formula & space group & system & theory & result & experimental value \\
\hline
BaYO₄B & P2₁/c & - & HSE06 & average volume per atom 14.4 Å3/atom & - \\
TiNbSn2 & Pm & - & r²SCAN & crystallographic density D$_x$ 7.74 g/cc; E$_{compound}$ − E$_{competing}$ phases 18 meV per atom; cohesion energy 4.66 eV per atom; Fermi-level density of states 0.31 per eV per atom & - \\
Na2Mg6(CO3)7 & P-62c & - & HSE06 & enthalpy of formation -2.04 eV per atom & - \\
tetragonal thorium nitride iodide & P4/nmm & gap: G0W0, wavelength: 589, thickness: 500 & G₀W₀@r²SCAN & theoretical G0W0 band gap to which the spectrum is shifted 4.19 eV & - \\
HfAlC & P-3 & - & r²SCAN & magnetic moment 0.00 μB/atom & - \\
LiCl & P42/mnm & - & PBE0 & enthalpy of formation -1.97 eV per atom & LiCl (Fm-3m): formation enthalpy -409 kJ/mol (298 K, thermochemical tables) \\
hexagonal ReMoC & P6$_3$mc & - & r²SCAN & average volume per atom 11.9 Å3/atom & - \\
trigonal Cr$_3$CsO$_8$ & P$\bar{3}$ & - & r²SCAN+U & shear modulus of elasticity 21 GPa; modulus of elasticity in tension 46 GPa & - \\
rhombohedral silicon(IV) oxide & R$\bar{3}$m & - & r²SCAN+U+rVV10 & enthalpy of formation -3.05 eV per atom & SiO2 (low-temperature quartz, P3121): formation enthalpy -911.5 kJ/mol (298 K) \\
La11CoNiSb10Te & P1 & double counting: fixed, bands: r2scan, kelvin: 600 & r²SCAN+DMFT at 600 K with a fixed double counting, paramagnetic & DMFT gap in the paramagnetic phase 0.0 eV; maximum single-axis long-lived local moment of the paramagnetic phase from DMFT 1.28 Bohr magnetons; largest equal-time local moment ⟨m_z²⟩^(1/2) from dynamical mean-field theory (DMFT) 1.67 Bohr magnetons & - \\
orthorhombic PtBi$_2$O$_6$ & P2$_1$2$_1$2$_1$ & spin-restricted & r²SCAN+rVV10 & enthalpy of formation -1.01 eV per atom & - \\
triclinic Hf$_2$Ag$_2$O$_5$ & P$\bar{1}$ & spin-restricted & r²SCAN & crystallographic density D$_x$ 8.06 g/cc; cohesion energy 6.10 eV per atom & - \\
VSeF2 & R-3m & - & r²SCAN+U+rVV10 & average volume per atom 15.9 Å3/atom & - \\
trigonal AlNi$_{18}$O$_{38}$ & P$\bar{3}$ & - & r²SCAN & crystallographic density D$_x$ 4.88 g/cc; cohesion energy 4.38 eV per atom; Fermi-level density of states 0.32 per eV per atom & - \\
tetragonal Ti$_6$ThN$_2$ & P$\bar{4}$2$_1$m & - & r²SCAN & average volume per atom 15.8 Å3/atom & - \\
monoclinic Nb$_2$SeO$_6$ & C2/c & - & r²SCAN+rVV10 & enthalpy of formation -2.31 eV per atom & - \\
Ni5CuSbSe2 & I4mm & - & r²SCAN & theoretical electronic band gap 0.00 eV & - \\
monoclinic MoGa$_2$O$_5$ & C2/m & - & r²SCAN & theoretical minimum direct band gap 1.22 eV & - \\
Mg3MoN4 & C2/m & - & r²SCAN & magnetic moment 0.00 μB/atom & - \\
Co12Rh3Pt & R3m & - & r²SCAN & theoretical electronic band gap 0.00 eV & - \\
trigonal AlNi$_3$O$_6$ & P$\bar{3}$m1 & - & r²SCAN & crystallographic density D$_x$ 5.07 g/cc; cohesion energy 5.04 eV per atom; Fermi-level density of states 0.19 per eV per atom & - \\
Pb2SbF & R-3m & - & HSE06 with spin-orbit coupling & theoretical electronic band gap 0.00 eV & - \\
orthorhombic MoFe$_2$O$_6$ & Pbcn & - & r²SCAN+U & max. atomic moment 3.79 Bohr magnetons; magnetization 0.00 T; energy advantage of parallel spin alignment over the best alternative arrangement -221 meV per magnetic atom & - \\
hexagonal AlMoCN & P6$_3$mc & - & r²SCAN & crystallographic density D$_x$ 6.62 g/cc; cohesion energy 5.98 eV per atom & - \\